Simulation summary

* AlB2-type CrB2 [P6/mmm], at 4 GPa: GGA-PBE density of electronic states g(E) within roughly 0.2 eV on either side of the Fermi level 0.735 states/eV per atom, mean magnitude of the group velocity on the Fermi surface 2.952 10⁵ m/s, spin polarization near the Fermi level 43.21 %, maximum site-projected spin moment 1.016 Bohr magnetons, Drude ħω_p (rms average over x, y and z) 5.630 eV, in-plane Drude plasma frequency 5.229 eV; vs expt.: CrB2 (P6/mmm): ordered moment = 0.5 μB (for Cr, in a cycloidal order, by neutron scattering, on a very thin sample)
* Al3B5As8 [Pmm2]: rev-vdW-DF2 volumetric mass density 3.611 g/cm^3, mean nearest-neighbour (NN) spacing 2.044 Å, lattice constant a 7.247 Å, c 6.427 Å, As-site bond distance averaged over the first neighbor shell 2.019 Å